DFT results

Compound & Symmetry & System & Functional & Remark & Result & measured \\
\hline
β-Sn & I41/amd & (001) biaxial strain, ε = +1% & PW91 & - & density of states within about 0.2 eV of the Fermi level 0.519 states/eV per atom; mean Fermi velocity 12.27 10⁵ m/s; energy relative to the unstrained cell 1.941 meV/atom; mean in-plane stress, positive in tension 0.978 GPa & - \\
Na2Zn2O3 & P21/c & - & r²SCAN & - & volume 12.7 Å³/atom & volume = 12.91 Å³/atom (diffraction) \\
BaSrZr2O6 & Amm2 & uniaxial [001] strain of -1.2% & PBEsol & - & energy relative to the unstrained cell 1.253 meV/atom; uniaxial stress, positive in tension -2.392 GPa & - \\
hexagonal close-packed W & - & - & PW91 & doubtful & mean Fermi velocity 5.118 10⁵ m/s & - \\
BiCuSeO & P4/nmm & uniaxial [100] strain of +0.8% & PET-MAD-S 1.6 (machine-learned potential) & - & energy relative to the unstrained cell 0.297 meV/atom; uniaxial stress, positive in tension 0.711 GPa & - \\
Nb2MnSi6 & C222 & - & PBE & - & calculated band gap 0.00 eV & - \\
paraelectric SrBi2Ta2O9 & I4/mmm & -3% biaxial strain parallel to (001), zero out-of-plane strain & r²SCAN & - & calculated band gap 2.62 eV & unstrained SrBi2Ta2O9 (Cmc21): band gap = 3.94 eV (photoconductivity) \\
ScSbSeSTe & - & 2D form, biaxial in-plane strain ε = -1% & PBE & - & mean distance to the nearest neighbour 2.699 Å; height between the outermost atoms 6.918 Å; shortest distance from Se to its first shell of neighbours 2.637 Å; longest distance from Se to its first shell of neighbours 2.808 Å & - \\